We ran r2SCAN on Ta7Nb2 (space group P-3m1, no. 164) and found that its shear modulus G is 61.8 GPa, its Young modulus is 168 GPa, its transverse contraction ratio is 0.36, its crystallographic density Dx is 14.9 g/cm^3, its modulus of hydrostatic compression is 197 GPa and its elastic anisotropy index Aᵁ is 0.01. We ran r2SCAN on YMgRhAg (space group F-43m, no. 216) and found that its shear modulus G is 21.6 GPa, its Young modulus is 60.1 GPa, its transverse contraction ratio is 0.39, its crystallographic density Dx is 6.99 g/cm^3, its modulus of hydrostatic compression is 91.5 GPa and its elastic anisotropy index Aᵁ is 0.11. When SmRuGe (space group Pnma, no. 62) is calculated with r2SCAN, the shear modulus G is 51.0 GPa, the Young modulus is 135 GPa, the transverse contraction ratio is 0.32, the crystallographic density Dx is 9.32 g/cm^3, the modulus of hydrostatic compression is 124 GPa and the elastic anisotropy index Aᵁ is 0.36. We ran r2SCAN on Ca3Ag6Sn5 (space group Immm, no. 71) and found that its shear modulus G is 27.1 GPa, its Young modulus is 71.2 GPa, its transverse contraction ratio is 0.31, its crystallographic density Dx is 6.97 g/cm^3, its modulus of hydrostatic compression is 63.5 GPa and its elastic anisotropy index Aᵁ is 0.14. We ran r2SCAN on BaAl11 (space group I4_1/amd, no. 141) and found that its shear modulus G is 30.7 GPa, its Young modulus is 80.3 GPa, its transverse contraction ratio is 0.31, its crystallographic density Dx is 3.18 g/cm^3, its modulus of hydrostatic compression is 70.1 GPa and its elastic anisotropy index Aᵁ is 0.08. We ran r²SCAN+rVV10 on ordered Sr0.5Ca0.5AuSb (space group P-3m1, no. 164) and found that its shear modulus G is 31.6 GPa, its Young modulus is 80.4 GPa, its transverse contraction ratio is 0.27, its crystallographic density Dx is 8.04 g/cm^3, its modulus of hydrostatic compression is 52.4 GPa and its elastic anisotropy index Aᵁ is 0.83. We ran r²SCAN+rVV10 on Rb2SnAs2 (space group Ibam, no. 72) and found that its shear modulus G is 7.2 GPa, its Young modulus is 19.3 GPa, its transverse contraction ratio is 0.35, its crystallographic density Dx is 4.07 g/cm^3, its modulus of hydrostatic compression is 21.1 GPa and its elastic anisotropy index Aᵁ is 5.1. We ran r2SCAN on La6RhGe2S14 (space group P1, no. 1) and found that its shear modulus G is 32.5 GPa, its Young modulus is 83.2 GPa, its transverse contraction ratio is 0.28, its crystallographic density Dx is 4.69 g/cm^3, its modulus of hydrostatic compression is 62.7 GPa and its elastic anisotropy index Aᵁ is 0.10. We ran r2SCAN on LiEuPS4 (space group I4_1/acd, no. 142) and found that its shear modulus G is 15.6 GPa, its Young modulus is 39.6 GPa, its transverse contraction ratio is 0.27, its crystallographic density Dx is 3.23 g/cm^3, its modulus of hydrostatic compression is 28.7 GPa and its elastic anisotropy index Aᵁ is 0.00. When C4H4N4Cl2 (space group P21/c) is calculated with r²SCAN+rVV10, the shear modulus G is 6.8 GPa, the Young modulus is 17.8 GPa, the transverse contraction ratio is 0.31, the crystallographic density Dx is 1.87 g/cm^3, the modulus of hydrostatic compression is 14.4 GPa and the elastic anisotropy index Aᵁ is 6.7. When LaY3Cu4 (space group P4/mmm, no. 123) is calculated with r2SCAN, the shear modulus G is 31.6 GPa, the Young modulus is 82.4 GPa, the transverse contraction ratio is 0.30, the crystallographic density Dx is 6.33 g/cm^3, the modulus of hydrostatic compression is 69.4 GPa and the elastic anisotropy index Aᵁ is 0.03. When Ba3ZrTi2O9 (space group P-3m1) is calculated with r2SCAN, the shear modulus G is 111 GPa, the Young modulus is 274 GPa, the transverse contraction ratio is 0.24, the crystallographic density Dx is 6.14 g/cm^3, the modulus of hydrostatic compression is 174 GPa and the elastic anisotropy index Aᵁ is 0.01. When LiGe2VO6 (space group P2_1/c, no. 14) is calculated with r²SCAN+U, the shear modulus G is 60.3 GPa, the Young modulus is 152 GPa, the transverse contraction ratio is 0.26, the crystallographic density Dx is 4.49 g/cm^3, the modulus of hydrostatic compression is 103 GPa and the elastic anisotropy index Aᵁ is 0.18. When Sc3MgGa2 (space group P-3m1, no. 164) is calculated with r2SCAN, the shear modulus G is 39.4 GPa, the Young modulus is 100 GPa, the transverse contraction ratio is 0.27, the crystallographic density Dx is 4.20 g/cm^3, the modulus of hydrostatic compression is 72.4 GPa and the elastic anisotropy index Aᵁ is 3.4. We ran r2SCAN on YAgIn5 (space group P4/mmm, no. 123) and found that its shear modulus G is 18.6 GPa, its Young modulus is 50.4 GPa, its transverse contraction ratio is 0.36, its crystallographic density Dx is 7.43 g/cm^3, its modulus of hydrostatic compression is 58.5 GPa and its elastic anisotropy index Aᵁ is 0.36. When D023 ZrAl3 is calculated with r2SCAN, the shear modulus G is 91.1 GPa, the Young modulus is 214 GPa, the transverse contraction ratio is 0.18, the crystallographic density Dx is 4.15 g/cm^3, the modulus of hydrostatic compression is 110 GPa and the elastic anisotropy index Aᵁ is 0.07. Experiment gives ZrAl3 (I4/mmm) a Young's modulus of 196 GPa (tetragonal), a Poisson's ratio of 0.19 (single crystal) and a density of 4.1 g/cm³ (tetragonal).